Simulation summary

1. La2ScTiO6 (space group P4/mmm), at 2 GPa: DFT (PBE) average volume per atom 13 Å³ per atom
2. Ga$_{3}$O$_{6}$Sc (space group Cm), (001) biaxial strain, ε = +3%: GFN1-xTB (tight binding) energy relative to the unstrained structure 13.79 meV/atom, direction-averaged in-plane stress σ$_{ip}$ (positive for tension) 6.591 GPa
3. O$_{6}$Si$_{2}$Zr (space group C222), (001) biaxial strain, ε = +2.4%: PBE0@PBE calculated band-gap energy 7.5 eV
4. C$_{2}$Co$_{3}$Ni (space group Pm), (001) biaxial strain, ε = -2.4%: SCAN electronic DOS in a window of about ±0.2 eV centered on the Fermi energy 0.574 states/eV per atom
5. CoCuSbP (space group P3m1), +2% biaxial strain in the (11-20) plane: DFT (PBE) average volume per atom 16 Å³ per atom
6. I$_{6}$Pb$_{2}$Sn (space group P3m1): rev-vdW-DF2 average volume per atom 42 Å³ per atom
7. ordered Mg$_{0.5}$Zn$_{0.5}$Se (space group R3m): PET-OMat-S (machine-learned potential) formation energy from the elements -1.0 eV atom⁻¹
8. Hf$_{2}$IrSi$_{8}$Ti$_{5}$ (space group Pm), (010) biaxial strain, ε = +3.6%: r2SCAN meta-GGA electronic DOS in a window of about ±0.4 eV centered on the Fermi energy 0.482 states/eV per atom, energy relative to the unstrained structure 30.05 meV/atom, direction-averaged in-plane stress σ$_{ip}$ (positive for tension) 8.288 GPa
9. AsBa$_{3}$O$_{8}$P (space group R3m): DFT (PBE) hole effective mass (harmonic mean over directions) 2.774 m_0
10. YSc2InN4 (space group R3m): PET-MAD-S 1.6+D3(BJ) (machine-learned potential) (remark: without LO-TO splitting) top zone-centre optical mode 649 cm⁻¹
11. B$_{4}$CoFe$_{3}$ (space group Pm): LDA (VWN) electronic DOS in a window of about ±0.2 eV centered on the Fermi energy 0.736 states/eV per atom, spin polarization P close to the Fermi level -72.67 %, largest atomic spin magnetic moment 1.197 μ_B
12. BInPSb (space group R3m): r2SCAN meta-GGA average volume per atom 22 Å³ per atom
13. tellurium (Te) (space group Pm$\bar{3}$m), (001) biaxial strain, ε = -2.4%: DFT-LDA mean magnitude of the group velocity on the Fermi surface 15.38 10⁵ m/s
14. ordered RbBr$_{0.5}$I$_{0.5}$ (space group P4/mmm): GW (G0W0@LDA) calculated band-gap energy 6.1 eV
15. hexagonal cadmium monosulfide, -0.8% uniaxial strain parallel to [11$\bar{2}$0]: WC average volume per atom 24 Å³ per atom [expt.: unstrained CdS (P63mc): volume 25.12 Å³/atom (diffraction)]
16. Cu3VSe2S2 (space group Cmm2), -2.4% biaxial strain in the (010) plane: DFT (PBE) calculated band-gap energy 0.8 eV